DFT results

AgCuHgSnTe4 in I-4, +1.5% axial strain in the [100] direction by PBEsol0 (remark: doubtful: the run may have ended in a false, metastable or unconverged electronic or spin state) → calculated energy gap 0.20 eV
B3Cr5 in I4/mcm, (001) biaxial strain, ε = +0.75% by DFT-PBEsol → calculated energy gap 0.00 eV [experiment: unstrained B3Cr5 (I4/mcm): band gap 0 eV (metallic, no gap)]
ScSi2 in Cmcm by DFT-r2SCAN → calculated energy gap 0.00 eV
CuScSeTe in R3m, uniaxially strained by -4.5% along [11-20], zero transverse strain by DFT (LDA) → calculated energy gap 0.00 eV
CdCuNaS2 in P3m1 by DFT-PBEsol (remark: doubtful: the gap is so narrow that the bands may be crossed or inverted) → calculated energy gap 0.10 eV
As4In7N2P in Imm2, at a pressure of 4.5 GPa by DFT-PBEsol → calculated energy gap 0.00 eV
Ta2IrAl3 in P63/mmc by TPSS → calculated energy gap 0.00 eV
AlB2N3 in C2/m, at a pressure of 1.5 GPa by revTPSS → calculated energy gap 2.89 eV
AgMnSi in P4/nmm by PBEsol+SOC → calculated energy gap 0.00 eV
AgF5Mg2 in Cmcm by HISS+SOC → calculated energy gap 5.26 eV
Mg3OSi in Imma by DFT-HSE06 (remark: doubtful) → calculated energy gap 0.25 eV
Pb3Se4Sn in I-42m, using the Cd3SnSe4 cell parameters by DFT-HSE06 → calculated energy gap 0.00 eV
Al8NbNi2 in Immm by r²SCAN+rVV10 → calculated energy gap 0.00 eV
Ga2Al2PAs3 in P3m1, +2% uniaxial strain along [0001], other dimensions held by PBEsol+D3(BJ) → calculated energy gap 1.00 eV
F6NbZn in Fm-3m by vdW-DF-C09 → calculated energy gap 0.00 eV
BiSe2 in C2/m, +0.75% biaxial strain in the (001) plane by HSE06+D3(BJ) → calculated energy gap 1.26 eV
CdMgS2 in P3m1, using the MgZnS2 cell parameters by GW (G₀W₀@HSE06) → calculated energy gap 4.09 eV
Al2FeOTi4 in P-3m1 by DFT-HSE06 → calculated energy gap 0.00 eV
Ru4Sc3V in R-3m, (0001) biaxial strain, ε = -0.75% by DFT-PBEsol → calculated energy gap 0.00 eV
CdYCu4 in F-43m by DFT-r2SCAN → calculated energy gap 0.00 eV
C2H4S2 in Pna21, +0.75% shear strain between [010] and [100] by r²SCAN-L (remark: doubtful: the cell may not be fully relaxed) → calculated energy gap 2.09 eV
D023 MnPd3, (001) biaxial strain, ε = -4.5% by rMS-RPBEl → calculated energy gap 0.00 eV
Sb3ScSe4Te2, two-dimensional structure, uniaxial strain ε_yy = +1%, y in-plane and ⊥ shortest lattice vector by DFT-PBEsol → calculated energy gap 0.77 eV
Ga5N3O3 in Pmm2, using the Al5N3O3 cell parameters by GW (G₀W₀@r²SCAN) → calculated energy gap 3.82 eV
C10H4N4S4 in P21/c by SCAN+rVV10 → calculated energy gap 1.69 eV [experiment: optical gap 2.61 eV (powder, diffuse reflectance)]
C40 tantalum disilicide in P6422 by DFT-HSE06 → calculated energy gap 0.00 eV [experiment: band gap 0 eV (a metal, no gap)]
Ca2LaO6Sb in P21/c by HSEsol → calculated energy gap 5.20 eV
CdHfF6 in P4/mmm, -2.25% biaxial strain in the (001) plane by DFT-r2SCAN → calculated energy gap 0.00 eV
GaAl4As2Sb3 in I-4m2, -1.5% biaxial strain in the (001) plane by DD-PBE0 → calculated energy gap 1.33 eV
C2F6Hg2O6S2 in P-1 by rMGGAC → calculated energy gap 4.25 eV
Ba2GeHg4O14Si3 in Pm by DD-PBE0 → calculated energy gap 3.06 eV
alpha-CsPbI3 in Pm-3m by GLLB-SC → calculated energy gap 2.42 eV